1. CsMoS<sub>2</sub> [P-43m]: r2SCAN meta-GGA D<sub>calc</sub> 2.64 g/cm³, E<sub>compound</sub> − E<sub>competing</sub> phases 216 meV per atom, E<sub>coh</sub> per atom 3.95 eV/atom
2. KH<sub>2</sub>S<sub>3</sub> [P-1]: r2SCAN+rVV10 self-trapped hole level depth 1.66 eV, hole self-trapping energy 0.75 eV
3. TmAl<sub>2</sub>Ge<sub>2</sub> [P4/nmm]: r2SCAN meta-GGA enthalpy of formation -0.18 eV/atom
4. ZnSnP<sub>2</sub> [Cm]: r2SCAN meta-GGA volume 22.6 Å³/atom
5. MgCrVO<sub>4</sub> [Imma]: HSE06 hybrid DFT calculated E<sub>gap</sub> 2.66 eV
6. Cu<sub>2</sub>C<sub>3</sub>S<sub>3</sub> [P-1]: r2SCAN meta-GGA compression modulus 62 GPa
7. BaMg<sub>2</sub>Cl<sub>6</sub> [P-31m]: HSE06 hybrid DFT calculated E<sub>gap</sub> 6.85 eV
8. KLiTiSiO5 [P4/nmm]: r2SCAN meta-GGA compression modulus 106 GPa
9. UO2(SO4) [C2/m]: HSE06 hybrid DFT calculated E<sub>g</sub> (direct) 4.75 eV
10. InCl [P4/nmm], (203)-oriented surface: r2SCAN+rVV10 surface energy per unit area 0.23 J m⁻²
11. DyZnAsO [P6<sub>3</sub>mc]: HSE06 hybrid DFT D<sub>calc</sub> 7.47 g/cm³, E<sub>compound</sub> − E<sub>competing</sub> phases 128 meV per atom
12. HgCd<sub>2</sub> [P-3m1], (01-11)-oriented surface: r2SCAN+rVV10 work function 4.08 eV
13. Sr<sub>3</sub>IrO<sub>6</sub> [R-3]: r2SCAN+rVV10 enthalpy of formation -2.31 eV/atom
14. Bi<sub>2</sub>MoO<sub>6</sub> [P2<sub>1</sub>]: r2SCAN+rVV10, harmonic r2SCAN-calculated lowest optical vibrational frequency at Γ (minus sign for imaginary modes) 42 cm⁻¹, ω<sub>max</sub>(Γ) (r2SCAN, no LO-TO splitting) 904 cm⁻¹, lowest wavenumber of the cell-doubling phonons calculated with r2SCAN (negative if imaginary) 22 cm⁻¹, r2SCAN imaginary soft-mode frequency (most negative value, 0 if none) 0 cm⁻¹, maximum phonon energy ħω_max (r²SCAN) 914 cm⁻¹, first moment of the normalized r2SCAN phonon density of states 315 cm⁻¹ [experiment: Bi2MoO6 (gamma, Pca21): highest zone-centre phonon = 853 cm⁻¹ (powder, Raman)]
15. Li<sub>2</sub>BaRuSi [P4/nmm]: r2SCAN meta-GGA enthalpy of formation -0.33 eV/atom
16. SrBeF<sub>4</sub> [I4<sub>1</sub>/amd], (100)-oriented surface: r2SCAN meta-GGA surface energy per unit area 0.41 J m⁻²